{"formula": "Sn2GeSi", "sg": "P3m1, #156", "xc": "PET-MAD-S 1.6 (machine-learned potential)", "remark": "without LO-TO splitting", "top zone-centre optical mode [cm⁻¹]": 332}
{"formula": "La2O3", "sg": "Pbcn, #60", "xc": "PET-MAD-S 1.6+D3(BJ) (machine-learned potential)", "volume [Å³/atom]": 17, "measured": "La2O3 (Ia-3): volume = 18.62 Å³/atom (diffraction)"}
{"formula": "SnBrI", "sg": "P3m1", "xc": "rev-vdW-DF2", "volume [Å³/atom]": 37}
{"formula": "Ga6PAs3Sb2", "sg": "Cm, #8", "xc": "GGA-PBEsol", "volume [Å³/atom]": 20}
{"formula": "Ba3Al2Sn2", "sg": "Immm", "xc": "r²SCAN", "E_f [eV/atom]": -0.6}
{"formula": "MgAl2H8", "sg": "P-3m1", "xc": "rev-vdW-DF2", "volume [Å³/atom]": 12}
{"formula": "Ga2SnO4", "sg": "Ama2, #40", "case": "+4.5% shear, axes [001] and [100]", "xc": "GFN1-xTB (tight binding)", "remark": "doubtful: it relaxed to a cell whose proportions differ from the given one's by over 8%", "ΔE vs. the undeformed cell [meV/atom]": -13.52, "shear stress τ [GPa]": 2.984}
{"formula": "PbZnNa2O4", "sg": "I-4m2, #119", "case": "P = 3 GPa", "xc": "GGA-PBEsol", "volume [Å³/atom]": 12}
{"formula": "monoclinic InSe", "case": "+2.4% equibiaxial strain in (001)", "xc": "PBE+D3(BJ)", "remark": "without LO-TO splitting", "top zone-centre optical mode [cm⁻¹]": 201, "measured": "unstrained InSe (gamma (layered), R3m): highest zone-centre phonon = 227 cm⁻¹ (Raman)"}
{"formula": "MgCd2Br6", "sg": "P-3m1, #164", "xc": "WC", "calculated smallest direct gap [eV]": 1.940}
{"formula": "Zn2NF", "sg": "P-4m2, #115", "case": "P = 5 GPa", "xc": "GGA-PBE", "electronic density of states near the Fermi level (within about 0.2 eV) [states/eV per atom]": 0.099}
{"formula": "MnSeO4", "sg": "Ama2, #40", "xc": "SevenNet-l3i5 (machine-learned potential)", "remark": "doubtful: it includes the strain energy of another functional's geometry", "total energy with respect to the Pnma structure [meV/atom]": 284.8}